## LaRhGe3 (100) [I4mm, no. 107], 4.4 Å film
PBEsol results
calculated band gap Eg: 0.00 eV
measured: bulk LaRhGe3 (I4mm): band gap 0 eV (a metal, no gap)

## GaLuO3 [Cm, no. 8]
WC results
calculated band gap Eg: 1.66 eV

## ZnTe [F-43m], (110) surface, 13.1 Å film
HSE06@PBE results
calculated band gap Eg: 2.33 eV
measured: bulk ZnTe (cubic, F-43m): band gap 2.26 eV (300 K)

## Ba4F4ICl3 [I4mm, no. 107]
PBEsol results
calculated band gap Eg: 4.58 eV